Computed values

1. In3Al2N4Sb [#8]: DFT-PBEsol enthalpy of formation -0.19 eV per atom
2. ordered Sn0.5Ge0.5O2 [#31]: mBJ effective mass of electrons 0.27 m0
3. ordered CuS0.5Te0.5 [#8]: optB88-vdW DOS within ~0.4 eV of E_F 0.789 states/eV per atom
4. NbFe6Sn6 [P6/mmm]: vdW-DF-cx magnetic moment per atom 1.03 μB per atom
5. Ba3Ti2SnO9 [#65]: LAK (remark: doubtful) hole effective mass (harmonic mean over directions) 1.286 m0
6. LaScAl2O6 [#123], at 5 GPa: DFT-PBE hole effective mass (harmonic mean over directions) 0.844 m0
7. BeGeCTe [#24], on the lattice of BeSnCTe: DFT-PBE (remark: doubtful) DOS within ~0.2 eV of E_F 0.126 states/eV per atom
8. YTaO4 [#115], at 7.5 GPa: GW (G0W0 from PBE) calculated E_g 3.66 eV; vs expt.: YTaO4 (P2/c) at ambient pressure: band gap = 5.1 eV (powder, absorption edge and luminescence excitation)
9. InGa2Sb3 [#44], +1% biaxial strain in the (001) plane: PET-MAD-S 1.6 (machine-learned potential) E_strain 1.314 meV atom⁻¹, ⟨σ_∥⟩ (tension positive) 0.673 GPa
10. HfTaNbC3 [#156]: MACE-MPA-0 (machine-learned potential) Hill-averaged shear modulus G_H 208.6 GPa, Young's modulus E in the Hill approximation 517.1 GPa, stiffness matrix element C11 593.5 GPa, stiffness matrix element C12 181.7 GPa, stiffness matrix element C13 209.6 GPa, stiffness matrix element C33 590.8 GPa
11. matlockite PbFCl, +1.5% biaxial strain in the (001) plane: GLLB-SC effective mass of electrons 0.51 m0
12. SnC [#186]: DFT-PBEsol softest optical mode frequency at q = 0 (negative if unstable) 75.14 cm-1
13. BaLaAlO4 [I4mm]: SevenNet-l3i5 (machine-learned potential) (remark: doubtful: it relaxed to a cell whose proportions differ from the given one's by over 8%) average volume per atom 14.2 Å³ per atom
14. PbGe3Si2N8 [#6]: HSE06@PBE calculated E_g 2.38 eV
15. GeSc2Se2Te2 [#44], +1% uniaxial strain along [010], other dimensions held: DFT-PBEsol calculated lowest direct band-gap energy E_dir 0.255 eV
16. TiNiAl2 [Fm-3m]: DFT (LDA) magnetic moment per atom 0.00 μB per atom
17. 1T-TiTe2 [P-3m1]: LDA+SOC DOS within ~0.2 eV of E_F 0.514 states/eV per atom, average electron speed at the Fermi level 4.208 10⁵ m/s
18. DyBi2O4Cl [P4/mmm]: DFT-PBEsol magnetic moment per atom 0.63 μB per atom
19. CdHgTe2 [P3m1], at 2 GPa: MACE-MPA-0+D3(BJ) (machine-learned potential) average volume per atom 33.6 Å³ per atom
20. Ga7AlSb2As6 [#146]: PET-OMAD-S (machine-learned potential) enthalpy of formation -0.16 eV per atom
21. VW2Si6 [#12]: DFT (r2SCAN) enthalpy of formation -0.35 eV per atom
22. AgReS4 [I41/amd]: DFT-PBE D_calc 4.381 g/cc, avg. NN distance r_NN 2.218 Å, a 7.668 Å, cell length c 10.89 Å, average nearest-neighbor distance at the 4-coordinate Ag site 2.550 Å
23. As2S3, sheet: DFT-PBEsol IP 5.45 eV
24. HgZn3S2Se2 [#38], +1% biaxial strain in the (010) plane: Stillinger-Weber (force field) E_strain 1.722 meV atom⁻¹, ⟨σ_∥⟩ (tension positive) 1.213 GPa